Calculated properties

Formula & Space group & Case & Theory & Mean atomic volume [Å³ per atom] & experiment \\
\hline
orthorhombic ordered Ba₀.₅Ca₀.₅Mg₂Sb₂ & Cmmm & - & r2SCAN & 29.6 & - \\
Al5N3As2 & Cm & - & PBEsol & 14.3 & - \\
Pb3Ge3Si2 & R3m & - & PBEsol & 26.9 & - \\
Ta4TiAl3 & Fmmm & - & PBEsol & 16.6 & - \\
D022 Pt₃V & I4/mmm & - & optPBE-vdW & 15.2 & volume 14.36 Å³/atom (diffraction) \\
Cr3Ir13 & Amm2 & - & PET-OMat-S (machine-learned potential) & 14.1 & - \\
tetragonal CoFeTa₁₀ & I4/mmm & - & SevenNet-0 (machine-learned potential) & 17.1 & - \\
trigonal ordered Ga₁.₅Al₁.₅N₂P & P3m1 & -1.5% axial strain in the [112̄0] direction & PET-OMat-S (machine-learned potential) & 13.7 & - \\
BeAg2GeTe4 & Ama2 & - & PBEsol & 28.1 & - \\
Ta7Ni & Im-3m & +1.5% biaxial strain in the (110) plane & r2SCAN & 17.3 & - \\
monoclinic AuO₂Sr & C2/m & -1.5% axial strain in the [010] direction & WC & 15.4 & - \\
orthorhombic B₄CoNi₇ & Amm2 & - & PBEsol & 8.5 & - \\
orthorhombic Pb₃SSeSnTe₂ & Fmm2 & - & HSE06 & 31.1 & - \\
orthorhombic Cu₃Ga₂Ni₃ & Pmmm & - & PET-OMat-S (machine-learned potential) & 11.9 & - \\
trigonal BaCoFeO₆ & P312 & 1.5 GPa & r2SCAN-L & 13.2 & - \\
Ni2Pt7 & Fmmm & - & EAM (force field) & 14.0 & - \\